At the DFT-LDA level, LaCO (space group C2/m) (remark: doubtful: it includes the strain energy of another functional's geometry) shows an energy of formation of -2.04 eV per atom. In the lab, it shows a formation enthalpy of -1339 kJ/mol for La2O2C2, or -2.313 eV/atom (CO equilibrium pressure over La2O3 + C).
At the BEEF-vdW level, Si2OSe3 (space group C2/m) (remark: doubtful: it includes the strain energy of another functional's geometry) shows an energy of formation of -0.87 eV per atom.